First-principles data

crystal, symmetry, system, theory, remark, highest Γ-point phonon frequency [cm^-1], observed
GaSbSe2Te, -, sheet, PET-MAD-S 1.6 (machine-learned potential), without LO-TO splitting, 219, -
ordered Sc₀.₅Ga₀.₅N, "R3̄m, no. 166", in the ScInN₂ lattice, PBEsol, without LO-TO splitting, 527, -
In₃NaP₄Sr, "P4̄3m, no. 215", -, MACE-MPA-0 (machine-learned potential), without LO-TO splitting, 351, -
ILaS₄Sc₂, "P4/mmm, no. 123", -, PBEsol, without LO-TO splitting, 315, -
carborundum, "R3̄m, no. 166", -, LDA, without LO-TO splitting, 922, "SiC (3-layer polytype, F-43m): highest zone-centre phonon = 795 cm⁻¹ (Raman)"
ordered Cs₀.₅Na₀.₅F, "P4/mmm, no. 123", -, PBE, without LO-TO splitting, 242, -
NbS₄Sn, "P3̄m1, no. 164", in the TiSnS₄ lattice, PBE+D3(BJ), without LO-TO splitting, 371, -
Al₅GaN₆, "P31m, no. 157", +2% biaxial strain parallel to (112̄0), PBE, without LO-TO splitting, 685, -
wurtzite copper monochloride, -, uniaxially strained by +2% along [11̄00], PET-OMat-S+D3(BJ) (machine-learned potential), without LO-TO splitting, 276, "unstrained CuCl (F-43m): highest zone-centre phonon = 173 cm⁻¹ (single crystal, 80 K, Raman)"
AlGa₂Sb₃, "I4̄m2, no. 119", -, LDA, without LO-TO splitting, 336, -
Mo₂W, "P3̄m1, no. 164", -, EAM (force field), without LO-TO splitting, 254, -
cadmium monoxide, -, two-dimensional structure, MACE-MPA-0 (machine-learned potential), without LO-TO splitting, 343, -
ordered GaP₀.₂As₀.₈, "R3m, no. 160", -, GFN1-xTB (tight binding), without LO-TO splitting, 318, -
AlCu2InO4, P-3m1, -0.8% biaxial strain in the (0001) plane, MACE-MPA-0+D3(BJ) (machine-learned potential), without LO-TO splitting, 735, -
CrSi2, P6422, -0.75% biaxial strain in the (0001) plane, SevenNet-0 (machine-learned potential), without LO-TO splitting, 354, "unstrained CrSi2 (P6422): highest zone-centre phonon = 456 cm⁻¹ (single crystal, 295 K, circularly polarised Raman)"
Al₂Co₂Cu, "P3m1, no. 156", -, MACE-MPA-0 (machine-learned potential), without LO-TO splitting, 372, -
AlGa₃Mg₂O₈, "R3̄m, no. 166", -, SevenNet-l3i5 (machine-learned potential), without LO-TO splitting, 662, -
β-tritin tetranitride, -, -, PET-MAD-S 1.6 (machine-learned potential), without LO-TO splitting, 755, -
ordered In₀.₂₅Ga₀.₇₅N, "P4̄m2, no. 115", +1.2% biaxial strain parallel to (001), GFN1-xTB (tight binding), without LO-TO splitting, 481, -
ordered Sc₀.₅In₀.₅N, "P3m1, no. 156", -1.5% biaxial strain parallel to (0001), PBEsol, without LO-TO splitting, 575, -
aluminum monophosphide, "P6₃mc, no. 186", at 10 GPa, PBE, without LO-TO splitting, 478, -
2H-AuAlO2, P63/mmc, -, PBE+D3(BJ)+U, without LO-TO splitting, 771, -
ordered Hf₀.₅Zr₀.₅O₂, "P4̄m2, no. 115", at 3 GPa, PET-OMat-S (machine-learned potential), without LO-TO splitting, 650, -
tin monocarbide, "R3m, no. 160", -, PBE, without LO-TO splitting, 629, -